DFT results

Crystal  Symmetry  Functional  Result  measured
VO  P6_3/mmc  r2SCAN  mean atomic volume 10 Å3/atom  VO (Fm-3m): volume 8.57 Å³/atom (diffraction)
MgPo  P6_3mc  HSEsol  calculated direct band gap 1.80 eV; D_calc 5.37 g/cm3; formation energy with respect to competing phases -348 meV/atom  MgPo (NiAs type, P63/mmc): density 6.7 g/cm³ (calculated from lattice parameters)
Tl2NiVCl6  Fm-3m  r2SCAN+rVV10  maximum local magnetic moment 2.50 Bohr magnetons; saturation magnetization 0.25 T; energetic preference for ferromagnetism over the lowest-lying alternative ordering 15 meV per magnetic atom  -
MgV2O4  I4_1/amd  r2SCAN  saturation magnetization 0.00 T; energetic preference for ferromagnetism over the lowest-lying alternative ordering -33 meV per magnetic atom  -
LiPO3  P4_122  DD-r2SCANH  DD-r2SCANH minimum direct gap minus fundamental gap 0.00 eV  -
rhombohedral GeSb2Te4  -  vdW-DF3-opt2  calculated band-gap energy 0.2 eV  -
SrCdSbAs  Pnma  r2SCAN  net magnetization 0.0 μB per atom  -
LuY2Mg3Cu3  Amm2  r2SCAN  net magnetization 0.0 μB per atom  -
half-Heusler TiRhSb  F-43m  HSE06  calculated band-gap energy 1.5 eV  -
Ba3Fe2O7  Pm  r2SCAN+U  net magnetization 0.0 μB per atom  -
K2MgBeP2  Ibam  r2SCAN  calculated band-gap energy 2.1 eV  -
TlBa2NbO6  Fm-3m  r2SCAN  mean atomic volume 15 Å3/atom  -
KBaFeRhO6  F-43m  r2SCAN+U  maximum local magnetic moment 3.88 Bohr magnetons; saturation magnetization 0.00 T  -
B2 ScPt  -  r2SCAN, harmonic  lowest zone-center optical phonon frequency from r2SCAN (imaginary modes shown as negative) 160 cm-1; maximum Γ-point phonon frequency ω_max (r²SCAN, no non-analytic term correction) 160 cm-1; r2SCAN minimum phonon frequency ω_min over cell-doubling modes (< 0 if imaginary) 20 cm-1; largest imaginary phonon frequency (r2SCAN, given as negative, 0 if none) 0 cm-1; maximum phonon energy ħω_max (r²SCAN) 295 cm-1; first moment of the normalized r2SCAN phonon density of states 128 cm-1  -
Ba5Pb3O  I4/mcm  PBE  ΔHf -1.0 eV per atom  -
inverse weberite Fe2F5·2H2O  -  r2SCAN+U  D_calc 2.99 g/cm3; formation energy with respect to competing phases 1 meV/atom  density 2.94 g/cm³ (single crystal, measured density)
K2PdBi2  Cmcm  r2SCAN  mean atomic volume 34 Å3/atom  -
LiCoAsO4  Pc  PBE  maximum local magnetic moment 2.34 Bohr magnetons; saturation magnetization 0.37 T; energetic preference for ferromagnetism over the lowest-lying alternative ordering 0.9 meV per magnetic atom  -
RbCu2Cl3  Cmcm  r2SCAN+rVV10  D_calc 3.75 g/cm3; formation energy with respect to competing phases 33 meV/atom; E_coh 3.35 eV per atom  -
PbHg2CdF6  P4/nmm  r2SCAN  calculated direct band gap 3.08 eV  -
CeIrPb  P-62m  r2SCAN  ΔHf -0.7 eV per atom  -
Mg2Pt2In  P-3m1  r2SCAN  mean atomic volume 19 Å3/atom  -
NaScP2Se6  P-31c  r2SCAN  ΔHf -0.8 eV per atom  -
Ba2Rh2IrB2  Cmcm  r2SCAN  D_calc 9.19 g/cm3; E_coh 5.29 eV per atom; DOS at EF 0.46 per eV per atom  -